Calculated properties

monoclinic ordered Ba$_{1.5}$Sr$_{0.5}$AuO$_{2}$I in Cm, #8 was studied in PBEsol, where its ε$_{s}$ equals 9. When unstrained CaWO4 (I41/a) is measured, the static permittivity is 10 (ceramic, microwave frequency, sintered 1150 C). tetragonal CaWO$_{4}$ in I4$_{1}$/a, #88 (uniaxial strain ∥ [001]: +2%) was studied in r2SCAN, where its ε$_{s}$ equals 10. monoclinic Bi$_{2}$ScO$_{4}$F in C2/m, #12 was studied in r2SCAN+D3(BJ)-ATM, where its ε$_{s}$ equals 50. Within PBEsol, beta-Al$_{2}$TiO$_{5}$ in Cmcm, #63 (+1.5% equibiaxial strain in (100), other strain components zero) is found to have an ε$_{s}$ of 17. tetragonal K$_{2}$CaGeO$_{4}$ in I$\bar{4}$, #82 was studied in r2SCAN, where its ε$_{s}$ equals 12. Within r2SCAN+D3(BJ)-ATM, LaBi2O4Br in P4/mmm (-0.8% uniaxial strain along [100]) is found to have an ε$_{s}$ of 29. Within PBEsol, monoclinic Sc$_{2}$O$_{2}$S in C2/c, #15 is found to have an ε$_{s}$ of 32. Within PBEsol, trigonal NaLiMgTe$_{2}$ in P3m1, #156 is found to have an ε$_{s}$ of 9. orthorhombic Rb$_{2}$PN$_{5}$ in Fmmm, #69 was studied in r2SCAN+D3(BJ), where its ε$_{s}$ equals 6. Within PBEsol, Cs2Bi2O5 in P1 (-2.25% uniaxial strain along [100], other dimensions held) is found to have an ε$_{s}$ of 12. Within PBEsol, K2H6GeO6 in R-3 is found to have an ε$_{s}$ of 7. Within r2SCAN+D4, triclinic ordered MgSiPSb$_{0.5}$As$_{0.5}$ in P1, #1 (remark: doubtful) is found to have an ε$_{s}$ of 11. In experiments on ZnP2 (P21/c), the static permittivity is 10.1 (along b). Within PBEsol, α-ZnP$_{2}$ is found to have an ε$_{s}$ of 11. Within r2SCAN+D3(BJ)-ATM, monoclinic MgZnHfO$_{4}$ in Cm, #8 is found to have an ε$_{s}$ of 16. Within N12, CdSc2S4 in P-42m (on the lattice of CdAl2S4) is found to have an ε$_{s}$ of 9. Experiment gives Lu2O3 (Ia-3) a static permittivity of 12.9 (polycrystal, 298 K). orthorhombic Lu$_{2}$O$_{3}$ in Pbcn, #60 was studied in r2SCAN, where its ε$_{s}$ equals 17. tetragonal RbLiCdSe$_{2}$ in I$\bar{4}$m2, #119 was studied in PBEsol, where its ε$_{s}$ equals 11. Within r2SCAN, cubic BeCd$_{3}$Te$_{4}$ in P$\bar{4}$3m, #215 is found to have an ε$_{s}$ of 10. rhombohedral Ca$_{2}$MgN$_{6}$C$_{6}$O$_{6}$ in R$\bar{3}$, #148 was studied in r2SCAN+D3(BJ)-ATM, where its ε$_{s}$ equals 10. Within r2SCAN, MgSnP2 in I-42d (+2.4% uniaxial strain along [110]) is found to have an ε$_{s}$ of 11. Within PBEsol, monoclinic Zn$_{4}$AsPN$_{6}$ in Cm, #8 is found to have an ε$_{s}$ of 11. rhombohedral RaSrBr$_{4}$ in R$\bar{3}$m, #166 was studied in PBEsol, where its ε$_{s}$ equals 8. tetragonal ordered Mg$_{0.8}$Zn$_{0.2}$O in I4/m, #87 was studied in r2SCAN+D3(BJ), where its ε$_{s}$ equals 11. Within PBEsol, monoclinic ordered Cs$_{1.5}$K$_{0.5}$AuAs$_{0.5}$P$_{0.5}$ in Pm, #6 (+2% equibiaxial strain in (001), other strain components zero) (remark: doubtful) is found to have an ε$_{s}$ of 16. monoclinic Rb$_{2}$InScS$_{4}$ in P2/m, #10 was studied in PBEsol, where its ε$_{s}$ equals 15. When unstrained CaO (Fm-3m) is measured, the static permittivity is 11.95 (298 K). CaO (uniaxial strain ∥ [110]: -1.6%) was studied in LDA, where its ε$_{s}$ equals 15. Within PBEsol, trigonal ScIn$_{2}$N$_{3}$ in P$\bar{3}$m1, #164 (-2.25% equibiaxial strain in (0001), other strain components zero) is found to have an ε$_{s}$ of 33. Sr4ZrPb3O12 in P-1 was studied in r2SCAN, where its ε$_{s}$ equals 23. KRbAg2O4 in Amm2 was studied in r2SCAN, where its ε$_{s}$ equals 7. orthorhombic ordered Mg$_{0.25}$Zn$_{0.75}$S$_{0.5}$Se$_{0.5}$ in Amm2, #38 was studied in PBEsol, where its ε$_{s}$ equals 9. Within PBEsol, orthorhombic SrTiSi$_{2}$O$_{7}$ in Cmcm, #63 (uniaxial strain ∥ [001]: +1.5%) is found to have an ε$_{s}$ of 11. Within PBEsol, Ba3CaSe4 in P4/mmm (-1.5% uniaxial strain along [110]) is found to have an ε$_{s}$ of 20.